Simulation summary

r2SCAN run on CdMg3ZnS2Te3 (Cm) finished: electron band mass = 0.20 m_e
HSE06 run on orthorhombic SnSi2 (Imm2), constrained to the GeSi2 lattice finished: theoretical Eg^dir = 0.891 eV
HSE06 run on orthorhombic Cu2Nb (Immm) finished: minimum optical phonon frequency ω_min at the Γ point (imaginary modes negative) = 116.4 cm⁻¹
r²SCANh run on rhombohedral AlZnAsS (R3m) finished: theoretical bandgap = 2.37 eV
PBEsol run on chalcopyrite GaCuSe2, under uniaxial strain of -1.6% in the [100] direction finished: theoretical bandgap = 0.15 eV; vs measured: unstrained GaCuSe2 (I-42d): band gap 1.7 eV (experimental value quoted from Samanta)
HSE06 run on monoclinic ordered K0.5Na0.5SbO2 (C2) (remark: doubtful: it includes the strain energy of another functional's geometry) finished: energy relative to the composition-weighted average of KSbO2 and NaSbO2 in their C2/c forms = 8.581 meV atom⁻¹
PBEsol run on tetragonal RuRh2Ta (P4/mmm) finished: resistivity ρ at 300 K = 10.7 μΩ-cm
LDA+SOC run on tetragonal AuPd2 (I4/mmm) finished: average DOS within approximately ±0.2 eV of the Fermi level = 1.309 states/eV per atom, mean carrier speed at the Fermi energy = 2.957 10⁵ m/s